CsSrSb (#194) by HSE12 => volume 39 Å³ per atom
Cu4Si (#87), +1% uniaxial strain parallel to [110] by OFR2 => density of states within about 0.2 eV of the Fermi level 0.258 states/eV per atom
CaTiBr6 (#148) by DFT-r2SCAN => volume 30 Å³ per atom
PAt3 (R-3) by HSE06+D3(BJ) (remark: without LO-TO splitting) => highest zone-center phonon 284 cm⁻¹
IrRu6 (#166) by SevenNet-l3i5 (machine-learned potential) => bulk modulus 334 GPa
Rh8Cu (I4/mmm) by SevenNet-l3i5 (machine-learned potential) => formation energy 0.0 eV per atom
TeAsI (#11), (100) in-plane biaxial strain of -1.2% by evGW@r2SCAN => theoretical smallest direct gap 1.428 eV
vacancy-ordered double perovskite Cs2PtCl6, +1.6% [110] uniaxial strain, lateral dimensions fixed by DFT-PBEsol (remark: without LO-TO splitting) => highest zone-center phonon 333 cm⁻¹; vs experiment: unstrained Cs2PtCl6 (Fm-3m): highest zone-centre phonon = 335 cm⁻¹ (powder, Raman)
tetragonal HfO2, shear strain of +4.5% between the [001] and [110] directions by DFT-HSE06 (remark: doubtful: two programs disagree under PBEsol) => mean distance to the nearest neighbour 2.046 Å, shortest distance from O to its first shell of neighbours 2.046 Å, longest distance from O to its first shell of neighbours 2.057 Å
Ta7Mo (#139), (001) in-plane biaxial strain of +1% by EAM (force field) => volume 18 Å³ per atom
TaCoGe2 (#129) by DFT (LDA) => density of states within about 0.2 eV of the Fermi level 0.504 states/eV per atom
TiMn4Mo (#216) by DFT-r2SCAN => formation energy 0.1 eV per atom
IrNi2Cu2 (Imm2) by DFT-PBEsol => magnetic moment 0.1 μB per atom
Hf4Pd2AgAu5 (#107), ordered I4mm structure with 50% unlike-atom pairs by vdW-DF => density of states within about 0.4 eV of the Fermi level 0.359 states/eV per atom
Sr2BiPO6 (Cmc21) by DFT-r2SCAN => electron effective mass 0.92 electron masses
CsVSb (#129) by DFT (LDA) => magnetic moment 0.0 μB per atom
CoAu7Si2 (I4/mmm) by DFT-PBEsol => largest spin moment on one atom 1.842 μB
Au3In2 (#166) by DFT-PBEsol => volume 21 Å³ per atom
KBaTeF (#129) by PET-MAD-S 1.6+D3(BJ) (machine-learned potential) => volume 30 Å³ per atom
WCu4 (#166), using the WPd4 cell parameters by EAM (force field) => bulk modulus 70 GPa
AcLaTl2Te3Se (#1) by PET-OMat-S (machine-learned potential) => transverse speed of sound in a polycrystal 1.485 km/s, elastic Debye temperature 145.4 K
NbMo (#166) by DFT-r2SCAN => formation energy 0.3 eV per atom
NpSi2 (#15) by DFT-r2SCAN => magnetic moment 0.0 μB per atom
Sc8BiSbTe6 (#42), -2% uniaxial strain parallel to [010] by DFT-PBEsol => density of states within about 0.4 eV of the Fermi level 0.626 states/eV per atom, energy relative to the unstrained cell 1.681 meV/atom, uniaxial stress, positive in tension -1.248 GPa
In3N2Sb (#157) by DFT-r2SCAN => volume 21 Å³ per atom
Nb5Ag (#65), +0.8% uniaxial strain parallel to [001] by DFT-r2SCAN => density of states within about 0.2 eV of the Fermi level 0.909 states/eV per atom, energy relative to the unstrained cell 0.569 meV/atom, uniaxial stress, positive in tension 1.196 GPa
MgHg2S3 (#9), -2.4% uniaxial strain parallel to [010] by DFT-PBEsol => energy relative to the unstrained cell 2.141 meV/atom, uniaxial stress, positive in tension -1.143 GPa
Ba2SnTe3 (C2/c) by DFT-HSE06 => volume 41 Å³ per atom
SnPbCd6Se6Te2 (#6) by DFT-PBEsol => density of states within about 0.4 eV of the Fermi level 0.145 states/eV per atom
Mg4NiPtS8 (#12), +1.6% uniaxial strain parallel to [100] by DFT-r2SCAN (remark: doubtful: the average over energy may be far from the value at the Fermi level itself, and can even change the other way) => density of states within about 0.4 eV of the Fermi level 0.315 states/eV per atom
TiNb4 (I4/m), at 6 GPa by WC => density of states within about 0.2 eV of the Fermi level 1.554 states/eV per atom
Fe9Al8In4 (#1) by DFT-r2SCAN => magnetic moment 0.9 μB per atom